PET-MAD-S 1.6 (machine-learned potential) predicts that BaAu₃Ge (space group I4mm, #107) has a cell volume per atom of 23.5 Å^3/atom. r2SCAN meta-GGA predicts that In₄BNP₄ (space group R3m, #160) (uniaxially strained by -3.6% along [0001], zero transverse strain) (remark: doubtful: the gap is so narrow that the bands may be crossed or inverted) has a theoretical band gap of 0.05 eV. PBEsol+DMFT gives NbRu₅NiAl₅ (space group I4̄m2, #119) a maximum dynamically screened moment of a d shell in the paramagnetic state of 0.079 Bohr magnetons, a largest equal-time local magnetic moment of any d shell of 1.653 Bohr magnetons and an effective mass enhancement of 1.147. r2SCAN meta-GGA predicts that Ru₄CoIr₇ (space group C2, #5) (ε_[010] = -3.6%, uniaxial) has a near-Fermi-level density of states (DOS, window half-width ≈ 0.4 eV) of 0.936 states/eV per atom, an E_strain of 37.14 meV/atom and a uniaxial stress (tension positive) of -25.27 GPa. PET-MAD-S 1.6 (machine-learned potential) gives ZrSi₃C₂Ge₂ (space group P4̄m2, #115) a min. optical phonon freq. at Γ (imag. as negative) of 52.38 cm^-1. optPBE-vdW predicts that KRuO3 (space group P21/c) (+1% biaxial strain in the (001) plane) has a total magnetic moment per atom of 0.20 μ_B/atom. DFT-LDA predicts that TiMn2In (space group P4/mmm) (remark: doubtful) has a total magnetic moment per atom of 0.76 μ_B/atom. PET-MAD-S 1.6 (machine-learned potential) predicts that ordered RbCd₀.₅Zn₀.₅F₃ (space group Fm3̄m, #225) has a speed of sound (longitudinal, polycrystalline) of 4.787 km s⁻¹, a transverse elastic wave velocity in the polycrystal of 2.516 km s⁻¹ and an elastic Debye temperature θ_D of 336.9 K. DFT (PBEsol) predicts that KErO₂ (space group R3̄m, #166) (remark: doubtful: the cells may be in different spin or electronic states, so their differences needn't come from the stated change) has a cell volume per atom of 15.5 Å^3/atom. As measured, it has a volume of 15.78 Å³/atom (diffraction). PET-OMat-S (machine-learned potential) predicts that Pd₂Ag (space group I4/mmm, #139) has an isotropic shear modulus μ (Hill approximation) of 45.25 GPa, a modulus of elasticity (Hill average) of 122.1 GPa, a stiffness matrix element C11 of 213.9 GPa, a stiffness matrix element C12 of 70.39 GPa, a stiffness matrix element C13 of 119.9 GPa and a stiffness matrix element C33 of 168.3 GPa. r2SCAN meta-GGA gives Na₃ClBr₂ (space group P3̄m1, #164) an enthalpy of formation of -1.96 eV per atom. DFT-LDA predicts that NbPt₃ (space group I4/mmm, #139) (+2.4% (001) biaxial strain) has a Fermi-surface average of v_F of 4.386 10⁵ m/s. PBEsol+D3 gives CaAl2S4 (space group I4/m) a theoretical lowest direct bandgap of 3.432 eV. When CaAl2S4 (Fddd) is measured, the band gap is 4.83 eV (single crystal, 13 K, optical absorption). rSCAN predicts that SrRh₆Sn₃As (space group P6̄m2, #187) has a near-Fermi-level density of states (DOS, window half-width ≈ 0.4 eV) of 0.425 states/eV per atom. SevenNet-l3i5 (machine-learned potential) predicts that ScNbNi₄Al₂ (space group P6̄m2, #187) has an enthalpy of formation of -0.56 eV per atom. HSE06 hybrid DFT predicts that Ag3NbSeTe3 (space group R3m) (Cm order with 50% unlike pairs) has a c of 11.02 Å, a density ρ of 5.497 g/cm³ and a nearest-neighbor distance averaged over all atoms of 2.607 Å.